DFT (r2SCAN) run on Sn2Al3RhLa3 (P-62m, No. 189) finished: cell volume per atom = 24.8 Å3/atom
hybrid DFT (HSE06) run on Ag4PdYb (F-43m, No. 216) finished: cell volume per atom = 19.8 Å3/atom
DFT (LDA) run on IrLiSe2 (R-3m, No. 166) finished: cell volume per atom = 17.6 Å3/atom
hybrid DFT (HSE06) run on MoNbTi2N2 (Imm2, No. 44) finished: cell volume per atom = 12.4 Å3/atom
HSEsol run on ordered In0.2Ga0.8P (R3m, No. 160) finished: cell volume per atom = 20.9 Å3/atom
hybrid DFT (HSE06) run on In6PSb5 (C222, No. 21) finished: cell volume per atom = 33.3 Å3/atom
DFT-PBEsol run on Ta3W2Ru (Cmm2) finished: cell volume per atom = 16.2 Å3/atom
DFT-PBEsol run on ZnCd2SeTe2 (I-4m2, No. 119) finished: cell volume per atom = 30.0 Å3/atom
PET-OMAD-S (machine-learned potential) run on Ag2Li4La (I4/mmm, No. 139) finished: cell volume per atom = 19.1 Å3/atom
DFT (r2SCAN) run on Cu2Sb-type MnGeAl finished: cell volume per atom = 14.4 Å3/atom; vs measured: volume = 15.15 Å³/atom (diffraction)
DFT (LDA) run on wurtzite gallium(III) nitride, biaxial ε∥ = +1%, (11-20) plane finished: cell volume per atom = 11.4 Å3/atom; vs measured: unstrained GaN (P63mc): volume = 11.52 Å³/atom (diffraction)
PET-OMat-S (machine-learned potential) run on ordered Mg0.5Hg0.5Se (I-42d, No. 122), +2% uniaxial strain parallel to [001] finished: cell volume per atom = 28.9 Å3/atom
DFT (r2SCAN) run on SnIrSr2N2 (Pmmm, No. 47) finished: cell volume per atom = 19.7 Å3/atom
MS-B86bl run on ordered Ba0.5Ca0.5 (P63/mmc, No. 194) finished: cell volume per atom = 54.6 Å3/atom
Stillinger-Weber (force field) run on mercuric telluride (P42/mnm, No. 136), biaxial ε∥ = +1%, (001) plane finished: cell volume per atom = 36.7 Å3/atom; vs measured: unstrained HgTe (F-43m): volume = 34.01 Å³/atom (diffraction)
PET-OMAD-S (machine-learned potential) run on ZrAg5 (P4/mmm) finished: cell volume per atom = 17.4 Å3/atom
r2SCAN+rVV10 run on Y3PtAl3Si2 (P-62m) finished: cell volume per atom = 19.2 Å3/atom
DFT-PBEsol run on RbK3SeSO6 (P3m1) finished: cell volume per atom = 19.2 Å3/atom
DFT (r2SCAN) run on SnRh2Y (I4/mmm, No. 139) finished: cell volume per atom = 18.0 Å3/atom
DFT (r2SCAN) run on AgAlTe2 (I-42d) finished: cell volume per atom = 30.7 Å3/atom; vs measured: volume = 29.31 Å³/atom (diffraction)
DFT-PBEsol run on Sn3PbTe2Se2 (Cmmm, No. 65) finished: cell volume per atom = 29.4 Å3/atom
hybrid DFT (HSE06) run on Al2Mo3Ru3 (R32, No. 155) finished: cell volume per atom = 14.2 Å3/atom
DFT-PBEsol run on Mg3Pb3Se5Te (P3m1, No. 156) finished: cell volume per atom = 32.9 Å3/atom
PET-OMAD-S (machine-learned potential) run on Hg3ZnSe3Te (R3m) finished: cell volume per atom = 28.4 Å3/atom
hybrid DFT (HSE06) run on Cd2BaGe2 (Fmmm, No. 69) finished: cell volume per atom = 25.2 Å3/atom; vs measured: Cd2BaGe2 (I4/mmm): volume = 25.03 Å³/atom (298 K, diffraction)
DFT-PBEsol run on Zn2ZrY (P4/mmm, No. 123) finished: cell volume per atom = 19.7 Å3/atom
SevenNet-l3i5 (machine-learned potential) run on CaAuBi (P63mc) finished: cell volume per atom = 27.1 Å3/atom; vs measured: CaAuBi (F-43m): volume = 26.80 Å³/atom (diffraction)
AM05+U run on Co2CdO3 (P3m1, No. 156) (remark: not the ground state) finished: cell volume per atom = 13.1 Å3/atom
r2SCAN+D3(BJ) run on SnP (R3m) finished: cell volume per atom = 26.5 Å3/atom
DFT (r2SCAN) run on ZrV2C2 (Immm) finished: cell volume per atom = 12.3 Å3/atom
PET-OMAD-S (machine-learned potential) run on CaSn3Se4 (Pm-3m) finished: cell volume per atom = 26.2 Å3/atom
DFT (r2SCAN) run on AgK4RbO2Te (P4/mmm, No. 123) finished: cell volume per atom = 30.7 Å3/atom